Calculated properties

* SrRu2O6 (space group P-31m), -1.6% biaxial strain in the (10-10) plane: GGA-PBEsol volume 13.2 Å³/atom
* TiAgF6 (space group #2): HSE volume 15.7 Å³/atom; vs observed: volume = 14.10 Å³/atom (diffraction)
* 4H-zinc(II) sulfide (space group #186), -2% strain applied along the [11-20] axis: r²SCAN energy relative to the unstrained cell 2.447 meV/atom, uniaxial stress, positive in tension -2.011 GPa
* Zr4SeS (space group P-6m2): r²SCAN phonon-limited resistivity at 300 K 75.9 μΩ cm
* Mg2Pd3Si (space group #166): optB88-vdW calculated band gap 0.00 eV
* Na2PbGeTe3Se (space group #8): GGA-PBEsol volume 28.7 Å³/atom
* wurtzite cadmium(II) telluride: HSE volume 35.4 Å³/atom; vs observed: CdTe (F-43m): volume = 34.01 Å³/atom (diffraction)
* ZrVMo (space group #156): DFT-LDA calculated band gap 0.00 eV
* B11 TiAg (space group #129): HISS (remark: doubtful) density of states within about 0.2 eV of the Fermi level 0.291 states/eV per atom, mean Fermi velocity 4.513 10⁵ m/s
* ZrRh2Pd (space group #123): r²SCAN density 10.86 g/cm³, mean distance to the nearest neighbour 2.780 Å, lattice constant a 3.993 Å, lattice constant c 3.868 Å, mean distance from the Zr site to its 12 nearest neighbours 2.794 Å
* Ta3NbC2N2 (space group #25): GGA-PBEsol energy of formation -0.80 eV/atom
* Ta8Hg (space group I4/mmm): PET-OMat-S (machine-learned potential) elastic constant C44 81.79 GPa, Poisson's ratio (Hill average) 0.363
* platinous sulfide (space group #84), under biaxial strain of -0.75% in the (001) plane: HISS+SOC volume 16.8 Å³/atom; vs observed: unstrained PtS (P42/mmc): volume = 18.36 Å³/atom (diffraction)
* BaLaPd2 (space group #123): GGA-PBEsol energy of formation -0.63 eV/atom
* Ga2Al3P4As (space group #44), under biaxial strain of +2.4% in the (010) plane: r²SCAN lattice constant a 3.989 Å, lattice constant b 3.850 Å, lattice constant c 28.18 Å, density 3.217 g/cm³, mean distance to the nearest neighbour 2.397 Å, shortest distance from As to its first shell of neighbours 2.449 Å
* Y3Ag4InS8 (space group #12): GGA-PBEsol hole mass (harmonic mean over directions) 0.526 m_e